First-principles data

InSc$_4$Y$_3$N$_8$ (#160), neutral nitrogen vacancy ($\mathrm{V_{N}}$) (site 3 of 8), 48-atom cell | HSE06 hybrid DFT (remark: doubtful) | calculated largest energy gap near the Fermi level 0.773 eV
InSc$_6$YSiN$_7$ (#1), close pair | HSE06 hybrid DFT | calculated largest energy gap near the Fermi level 0.612 eV | calculated highest occupied to lowest unoccupied eigenvalue gap 0.612 eV
ZnSnS$_2$ (#186) | HSE06 hybrid DFT | calculated largest energy gap near the Fermi level 0.981 eV | calculated highest occupied to lowest unoccupied eigenvalue gap 0.981 eV
ordered Sn$_{0.125}$Ge$_{0.25}$Si$_{0.625}$ (#111) | OFR2 | calculated largest energy gap near the Fermi level 0.279 eV | calculated highest occupied to lowest unoccupied eigenvalue gap 0.279 eV
In$_4$CuAg$_3$Te$_8$ (#81), zinc atom occupying an indium lattice site ($\mathrm{Zn_{In}}$) (site 2 of 3), 1 in 8 | r2SCAN meta-GGA | calculated largest energy gap near the Fermi level 0.585 eV | calculated highest occupied to lowest unoccupied eigenvalue gap 0.000 eV
triclinic TaBiO$_4$ | HISS | calculated largest energy gap near the Fermi level 4.846 eV | calculated highest occupied to lowest unoccupied eigenvalue gap 4.846 eV [measured: band gap 2.77 eV (powder, UV-visible diffuse reflectance)]
Bi$_2$MnS$_4$ (#141) | DFT-LDA | calculated largest energy gap near the Fermi level 1.103 eV | calculated highest occupied to lowest unoccupied eigenvalue gap 1.103 eV
Nb$_2$Li$_6$PO$_6$ (#1), middle pair | r²SCAN+rVV10 (remark: doubtful: the moment doesn't fit the electron count, so bands are partly filled on this k-mesh) | calculated largest energy gap near the Fermi level 0.638 eV | calculated highest occupied to lowest unoccupied eigenvalue gap 0.000 eV
ZnS (#156), magnesium atom occupying a zinc lattice site ($\mathrm{Mg_{Zn}}$) (site 5 of 8), 1 in 24 | HSE12 | calculated largest energy gap near the Fermi level 3.736 eV | calculated highest occupied to lowest unoccupied eigenvalue gap 3.736 eV [measured: undoped ZnS (sphalerite, F-43m): band gap 3.6 eV (at Γ)]
ZrLi$_2$Rb$_2$Te$_4$ (#5), neutral lithium vacancy ($\mathrm{V_{Li}}$) (site 2 of 2), 36-atom cell | DFT (PBEsol) | calculated largest energy gap near the Fermi level 1.460 eV | calculated highest occupied to lowest unoccupied eigenvalue gap 0.000 eV
Sr2SnO4 (Cmce), Hf substituting for Sn, 1 in 4 | HSE06 hybrid DFT | calculated largest energy gap near the Fermi level 5.047 eV | calculated highest occupied to lowest unoccupied eigenvalue gap 5.047 eV [measured: undoped Sr2SnO4 (Cmce): optical gap 4.6 eV (roughly, at an unstated temperature, by optical absorption)]
VLiN$_2$ (#122), mercury atom occupying a lithium lattice site ($\mathrm{Hg_{Li}}$), 1 in 8 | HSE06 hybrid DFT (remark: doubtful: the moment doesn't fit the electron count, so bands are partly filled on this k-mesh) | calculated largest energy gap near the Fermi level 1.769 eV | calculated highest occupied to lowest unoccupied eigenvalue gap 0.000 eV | total spin moment m$_s$ of the cell 0.750 μ_B | max. atomic spin moment m$_s$ 0.229 μ_B
ordered In$_{0.5}$Ga$_{0.5}$Se$_{0.25}$Te$_{0.75}$ (#156) | DFT-LDA | calculated largest energy gap near the Fermi level 0.241 eV | calculated highest occupied to lowest unoccupied eigenvalue gap 0.241 eV
Ga$_3$B$_2$As$_5$ (#44) | DFT-LDA | calculated largest energy gap near the Fermi level 0.519 eV | calculated highest occupied to lowest unoccupied eigenvalue gap 0.519 eV
Al$_2$ScYN$_4$ (#10), neutral scandium-on-aluminum antisite defect ($\mathrm{Sc_{Al}}$) (site 2 of 2), 32-atom cell | r2SCAN meta-GGA | calculated largest energy gap near the Fermi level 0.929 eV | calculated highest occupied to lowest unoccupied eigenvalue gap 0.929 eV
Mg2CdHgTe4 (I-4) | r2SCAN meta-GGA | calculated largest energy gap near the Fermi level 1.598 eV | calculated highest occupied to lowest unoccupied eigenvalue gap 1.598 eV
GaOsNbMg (#216), neutral magnesium-on-gallium antisite defect ($\mathrm{Mg_{Ga}}$), 32-atom cell | HSE06 hybrid DFT | calculated largest energy gap near the Fermi level 0.759 eV | calculated highest occupied to lowest unoccupied eigenvalue gap 0.000 eV
reidite (ZrSiO$_4$) (#88), bromine atom occupying an oxygen lattice site ($\mathrm{Br_{O}}$), 1 in 16 | r²SCAN+rVV10 | calculated largest energy gap near the Fermi level 3.533 eV | calculated highest occupied to lowest unoccupied eigenvalue gap 0.153 eV [measured: undoped ZrSiO4 (amorphous): band gap 6.0 eV]
SrFeO2Cl (C2/m) | HSE06 hybrid DFT (remark: not the ground state) | calculated largest energy gap near the Fermi level 2.784 eV | calculated highest occupied to lowest unoccupied eigenvalue gap 2.784 eV | max. atomic spin moment m$_s$ 4.037 μ_B
mcbirneyite (V$_2$Cu$_3$O$_8$), niobium atom occupying a vanadium lattice site ($\mathrm{Nb_{V}}$), 1 in 4 | PBEsol0 | calculated largest energy gap near the Fermi level 3.502 eV | calculated highest occupied to lowest unoccupied eigenvalue gap 3.502 eV | total spin moment m$_s$ of the cell 6 μ_B | max. atomic spin moment m$_s$ 0.771 μ_B [measured: undoped V2Cu3O8 (P-1): band gap 2.18 eV (powder, diffuse reflectance)]
SrAl2Se4 (Cccm) | SOGGA | calculated largest energy gap near the Fermi level 2.908 eV | calculated highest occupied to lowest unoccupied eigenvalue gap 2.908 eV
NiBa$_3$O$_4$ (#167), potassium atom occupying a barium lattice site ($\mathrm{K_{Ba}}$), 1 in 12 | HSE06 hybrid DFT (remark: doubtful) | calculated largest energy gap near the Fermi level 1.858 eV
Al$_4$Ga$_3$N$_7$ (#12) | DFT-LDA | calculated largest energy gap near the Fermi level 2.014 eV | calculated highest occupied to lowest unoccupied eigenvalue gap 2.014 eV
Cd2SnO4 (Pbam), Ge substituting for Cd, 12.5% Ge | rev-vdW-DF2 | calculated largest energy gap near the Fermi level 0.593 eV | calculated highest occupied to lowest unoccupied eigenvalue gap 0.593 eV